Computed values

Calculations on BiTaO4 (I41/a) with AM05 yield a theoretical energy gap of 3.3 eV. Measurements on BiTaO4 (P-1) find a band gap of 3.06 eV (powder, UV-vis diffuse reflectance). Calculations on bismuthinite (Bi2S3) (Pnma) (-1.6% uniaxial strain along [001]) with HSE06+D3(BJ) yield a theoretical energy gap of 1.8 eV. Measurements on unstrained Bi2S3 (Pnma) find a band gap of 1.3 eV (298 K). Calculations on ScInTe3 (P21/m) with r2SCAN+D3(BJ)+SOC yield a theoretical energy gap of 0.6 eV. Calculations on AlIn₂N₄Y (Cmmm, No. 65) (cell parameters taken from ScIn₂AlN₄) with HSE06 yield a theoretical energy gap of 2.0 eV. With GW (G₀W₀@r2SCAN), we obtain for Li₂SSe₃SiSr (Cm, No. 8) a theoretical energy gap of 3.7 eV. Calculations on ordered Sr₀.₅Ca₀.₅ZnCl₄ (I-4, No. 82) (+3.6% shear deformation between [001] and [110]) with DD-PBE0 yield a theoretical energy gap of 7.4 eV. With HSE06, we obtain for TiNb3C2P2 (P3m1) a theoretical energy gap of 0.0 eV. With r²SCAN, we obtain for Ca₂FeLaO₆ (Fm-3m, No. 225) (remark: not the ground state) a theoretical energy gap of 1.0 eV. Calculations on ordered CsLaS₀.₅Se₁.₅ (P3m1, No. 156) with GW (G₀W₀@r2SCAN) yield a theoretical energy gap of 3.4 eV. With HSE06, we obtain for Sr6Ag3AlSn2 (C2) (+2% uniaxial strain along [001], other dimensions held) a theoretical energy gap of 0.0 eV. Calculations on AlNiY (P-62m, No. 189) with HSE03+SOC yield a theoretical energy gap of 0.0 eV. With GGA-PBEsol, we obtain for H₄PdSr (Immm, No. 71) (+4.5% shear deformation between [001] and [100]) a theoretical energy gap of 1.2 eV.